tetragonal Hf5 Pt3 in P4/mmm
functional: PET-OMat-S (machine-learned potential)
B_0: 152 GPa

Nb in Fd-3m
functional: HSE
cell volume per atom: 18 Å3/atom
experiment: Nb (Im-3m): volume = 18.07 Å³/atom (diffraction)

hexagonal C1 Hf1 Mn1 in P-62m, biaxially strained by -2.4% in the (0001) plane
functional: PET-OMat-S (machine-learned potential)
strain energy E_s: 20.54 meV/atom
⟨σ_∥⟩ (tension positive): -12.20 GPa

trigonal Ag1 In2 Ni1 in P3m1, under 8 GPa pressure
functional: r²SCAN
remark: doubtful: the k-mesh, or the interpolation on it, may be too coarse
average DOS within approximately ±0.2 eV of the Fermi level: 0.450 states/eV per atom
average v_F: 6.363 10⁵ m/s

triclinic C6H6Cl6FeO9Ru2 in P-1, under 1 GPa pressure
functional: TASK
calculated electronic band gap: 0.8 eV

rhombohedral Al1 B4 N1 P4 in R3m
functional: MACE-MPA-0 (machine-learned potential)
B_0: 149 GPa

orthorhombic Bi1 Ga1 Te1 in Pnma
functional: TASK
calculated electronic band gap: 0.9 eV

Ge6SSe4Te in Cm, at 4.5 GPa
functional: HSE
a: 20.85 angstrom
b: 3.883 angstrom
lattice parameter c: 6.699 angstrom
crystallographic density D_x: 5.880 g/cm³
nearest-neighbor distance averaged over all atoms: 2.596 angstrom
shortest bond length from S to its first coordination sphere: 2.500 angstrom

trigonal S3 Se2 Te1 Zr3 in P3m1
functional: HSE06+D3(BJ)
average DOS within approximately ±0.2 eV of the Fermi level: 0.145 states/eV per atom

V4SeTe7 in P3m1
functional: rSCAN
calculated electronic band gap: 0.0 eV

rhombohedral Co3 Fe3 Mn2 in R-3m
functional: vdW-DF2
calculated electronic band gap: 0.0 eV

triclinic As2 Cr3 O8 in P-1
functional: HSE
remark: not the ground state
calculated electronic band gap: 3.0 eV

rhombohedral Al2 Co3 in R-3m, +0.8% axial strain in the [0001] direction
functional: MACE-MPA-0 (machine-learned potential)
strain energy E_s: 0.646 meV/atom
uniaxial stress (+ tensile, − compressive): 2.013 GPa

spinel ZnTi2O4, +2% biaxial (111) strain at constant perpendicular cell length
functional: r²SCAN
nearest-neighbor distance averaged over all atoms: 2.014 angstrom
shortest bond length from O to its first coordination sphere: 1.992 angstrom
largest O–ligand distance in the first coordination shell: 2.070 angstrom

Hg4Mg2SeTe5 in Cm
functional: r²SCAN
hole effective mass (harmonic mean over directions): 0.106 m_0

rhombohedral Bi1 Sb1 Se2 Te1 in R-3m
functional: PET-OMat-S+D3(BJ) (machine-learned potential)
ΔH_f: -0.3 eV per atom

In2Ga2Te3S in Cmmm
functional: optB86b-vdW
remark: doubtful: it includes the strain energy of another functional's geometry
ΔE relative to the Fmm2 configuration: -2.069 meV/atom

rhombohedral Br1 I6 Rb1 in R-3m
functional: GGA-PBEsol
remark: doubtful
median optical transition energy E_med: 2.378 eV

rhombohedral Co1 Cu4 Ni3 in R3m
functional: r²SCAN
cell volume per atom: 11 Å3/atom

tetragonal ordered Fe3Ga0.5In0.5 in P4/mmm, with the lattice vectors of Fe6GaAl
functional: r²SCAN
single-crystal elastic constant C13: 188.4 GPa
single-crystal elastic constant C33: 255.3 GPa
single-crystal elastic constant C44: 147.2 GPa
highest spin magnetic moment among all atomic sites: 2.570 Bohr magnetons
Poisson's ratio (Voigt–Reuss–Hill average): 0.351

trigonal Al3 Ge2 O14 Sr3 Ta1 in P321, with the lattice vectors of Sr3Ga3Ge2TaO14
functional: DD-RSH-CAM
calculated electronic band gap: 7.8 eV

tetragonal Bi3 Hg4 Rb1 in P4/mmm
functional: r²SCAN
remark: doubtful
average DOS within approximately ±0.2 eV of the Fermi level: 0.400 states/eV per atom

tetragonal B3 Cr5 in I4/mcm, biaxially strained by -0.75% in the (001) plane
functional: DFT-LDA
average DOS within approximately ±0.4 eV of the Fermi level: 0.809 states/eV per atom

orthorhombic Ca1 Hf2 K1 O6 in Cmmm
functional: GAM
average DOS within approximately ±0.2 eV of the Fermi level: 0.678 states/eV per atom